First-principles data

With r2SCAN+SOC, we obtain for SrPd2AsP3 (Imm2) (+1.6% biaxial strain parallel to (010)) a density of states within about 0.2 eV of the Fermi energy of 0.204 states/eV per atom, an energy relative to the unstrained structure of 5.475 meV/atom and a mean in-plane normal stress in the tension-positive convention of 2.564 GPa.
With r2SCAN+SOC, we obtain for Ta5Pd (C2/m) a density of states within about 0.2 eV of the Fermi energy of 0.711 states/eV per atom.
Calculations on Ta2VFe3 (R-3m) (+1.5% biaxial strain parallel to (0001)) with DFT-r2SCAN (remark: doubtful) yield a density of states within about 0.2 eV of the Fermi energy of 0.725 states/eV per atom, a spin polarization near EF of 19.96 %, a largest local magnetic moment (spin contribution) of 2.377 μ_B, a μ_orb of the most magnetic element of 0.047 μ_B, an energy relative to the unstrained structure of 7.010 meV/atom and a mean in-plane normal stress in the tension-positive convention of 5.326 GPa.
Calculations on Ta4RhSn (I422) with WC yield a density of states within about 0.2 eV of the Fermi energy of 0.850 states/eV per atom.
With DFT-r2SCAN, we obtain for Sc5FeTe4 (I4/m) (0.5 GPa) a density of states within about 0.2 eV of the Fermi energy of 0.491 states/eV per atom, a spin polarization near EF of 74.42 % and a largest local magnetic moment (spin contribution) of 0.427 μ_B.
Calculations on V4Mo3Ru (P4/mmm) with LAK yield a density of states within about 0.2 eV of the Fermi energy of 0.533 states/eV per atom.
Calculations on GaN4 (C2/m) with r2SCAN+D3(BJ) yield a density of states within about 0.2 eV of the Fermi energy of 0.291 states/eV per atom.
Calculations on delafossite CuFeO2 (R-3m) with DFT-PBEsol (remark: doubtful: it relaxed to a cell whose proportions differ from the given one's by over 8%) yield a density of states within about 0.2 eV of the Fermi energy of 0.795 states/eV per atom, a ⟨vF⟩ of 0.989 10⁵ m/s, a spin polarization near EF of -96.23 % and a largest local magnetic moment (spin contribution) of 0.996 μ_B. Measurements on it find an ordered moment of 4.4 μB (for Fe, by neutron diffraction).
With DFT-r2SCAN, we obtain for Ti4ZrSiN2 (P-6m2) a density of states within about 0.2 eV of the Fermi energy of 0.633 states/eV per atom.
Calculations on InTe2 (P-3m1) with DFT-HSE06 yield a density of states within about 0.2 eV of the Fermi energy of 0.498 states/eV per atom and a ⟨vF⟩ of 8.265 10⁵ m/s.
With DFT-HSE06, we obtain for Sc4RhAg3 (P4/mmm) (remark: doubtful: this method may have relaxed the cell to another structure than the given one) a density of states within about 0.2 eV of the Fermi energy of 0.540 states/eV per atom.
With PBEsol+SOC, we obtain for CoCu (P3m1) a density of states within about 0.2 eV of the Fermi energy of 0.641 states/eV per atom, a largest local magnetic moment (spin contribution) of 1.559 μ_B and a maximum on-site orbital magnetic moment (absolute value) of 0.072 μ_B.
With DFT-PBEsol, we obtain for Mo3Au2 (I4/mmm) (lattice fixed to that of Nb3Au2) a density of states within about 0.2 eV of the Fermi energy of 0.769 states/eV per atom, a Voigt–Reuss–Hill shear modulus of 50.62 GPa, a modulus of elasticity (Hill average) of 133.9 GPa, a second-order elastic constant C11 of 167.0 GPa, a second-order elastic constant C12 of 125.6 GPa and a second-order elastic constant C13 of 92.73 GPa.
With DFT-PBEsol, we obtain for Mn2Co4AlGe (P4/mmm) (uniaxial [001] strain of -1.5%) a density of states within about 0.2 eV of the Fermi energy of 0.401 states/eV per atom, a spin polarization near EF of 94.84 %, a largest local magnetic moment (spin contribution) of 2.718 μ_B, an energy relative to the unstrained structure of 1.430 meV/atom and a uniaxial normal stress (compression negative) of -2.514 GPa.
With SOGGA11, we obtain for Mo3Al2 (P4/mbm) a density of states within about 0.2 eV of the Fermi energy of 0.822 states/eV per atom.
Calculations on Ba2Cd2Sb2O (I4/mmm) (lattice fixed to that of Ba2Sr2Sb2O) with N12 yield a density of states within about 0.2 eV of the Fermi energy of 0.290 states/eV per atom.
With DFT-r2SCAN, we obtain for Fe3Cu2Co2 (C2/m) a density of states within about 0.2 eV of the Fermi energy of 0.661 states/eV per atom, a spin polarization near EF of -65.00 % and a largest local magnetic moment (spin contribution) of 2.954 μ_B.
Calculations on Sc3Pt4Zn2 (C2/m) with r2SCAN+rVV10 yield a density of states within about 0.2 eV of the Fermi energy of 0.401 states/eV per atom.
With DFT-r2SCAN, we obtain for CaMgSn2Al (I-4m2) a density of states within about 0.2 eV of the Fermi energy of 0.296 states/eV per atom.
Calculations on UAuCu4 (F-43m) with OFR2 yield a density of states within about 0.2 eV of the Fermi energy of 2.188 states/eV per atom, a spin polarization near EF of 49.21 % and a largest local magnetic moment (spin contribution) of 0.382 μ_B.
With DFT-r2SCAN, we obtain for VMnCoPd (Pmmm) (remark: doubtful) a density of states within about 0.2 eV of the Fermi energy of 0.562 states/eV per atom, a ⟨vF⟩ of 3.244 10⁵ m/s, a spin polarization near EF of -85.02 %, a Voigt–Reuss–Hill shear modulus of 73.34 GPa, a modulus of elasticity (Hill average) of 187.6 GPa and a largest local magnetic moment (spin contribution) of 3.630 μ_B.
With vdW-DF3-opt2, we obtain for TiNi4Au (F-43m) (10 GPa) a density of states within about 0.2 eV of the Fermi energy of 0.612 states/eV per atom.
Calculations on Ta3Hf4 (I4/mmm) with DFT-r2SCAN yield a density of states within about 0.2 eV of the Fermi energy of 1.616 states/eV per atom, a Voigt–Reuss–Hill shear modulus of 40.01 GPa, a modulus of elasticity (Hill average) of 108.7 GPa, a second-order elastic constant C11 of 165.7 GPa, a second-order elastic constant C12 of 126.4 GPa and a second-order elastic constant C13 of 103.8 GPa.
With DFT-r2SCAN, we obtain for ordered PbTe0.5Se0.5 (P4/mmm) a density of states within about 0.2 eV of the Fermi energy of 0.624 states/eV per atom.
With DFT-HSE06, we obtain for YCuC (P42/mmc) a density of states within about 0.2 eV of the Fermi energy of 0.085 states/eV per atom, a Voigt–Reuss–Hill shear modulus of 54.26 GPa, a modulus of elasticity (Hill average) of 141.5 GPa, a second-order elastic constant C11 of 267.8 GPa, a second-order elastic constant C12 of 70.05 GPa and a second-order elastic constant C13 of 52.26 GPa.
With rev-vdW-DF2, we obtain for AsS (Fm-3m) a density of states within about 0.2 eV of the Fermi energy of 0.669 states/eV per atom, a ⟨vF⟩ of 11.25 10⁵ m/s and an energy difference ΔE with respect to the C2/c phase of 270.0 meV/atom.
Calculations on BaCaScTiO6 (F-43m) with MS-B86bl yield a density of states within about 0.2 eV of the Fermi energy of 0.571 states/eV per atom.
Calculations on Hf2ZrSe4Te2 (Cm) (6 GPa) with r2SCAN+D3(BJ) yield a density of states within about 0.2 eV of the Fermi energy of 0.149 states/eV per atom.
With WC, we obtain for Y2Sc2BiTe3 (Cmmm) a density of states within about 0.2 eV of the Fermi energy of 0.620 states/eV per atom.
With TASK, we obtain for Cu2Sb-type MnAlGe (uniaxial [100] strain of +0.5%) a density of states within about 0.2 eV of the Fermi energy of 0.413 states/eV per atom, a spin polarization near EF of -28.65 % and a largest local magnetic moment (spin contribution) of 3.153 μ_B. As measured, unstrained MnAlGe (P4/nmm) has an ordered moment of 1.4 μB (powder, for Mn, neutron diffraction).
With r2SCAN+SOC, we obtain for TiMnFePt (Pmmm) (remark: doubtful) a density of states within about 0.2 eV of the Fermi energy of 0.519 states/eV per atom, a largest local magnetic moment (spin contribution) of 3.446 μ_B and a maximum on-site orbital magnetic moment (absolute value) of 0.052 μ_B.
Calculations on Zr2HgSn (P4/mmm) with DFT-PBEsol yield a density of states within about 0.2 eV of the Fermi energy of 0.741 states/eV per atom and a ⟨vF⟩ of 4.159 10⁵ m/s.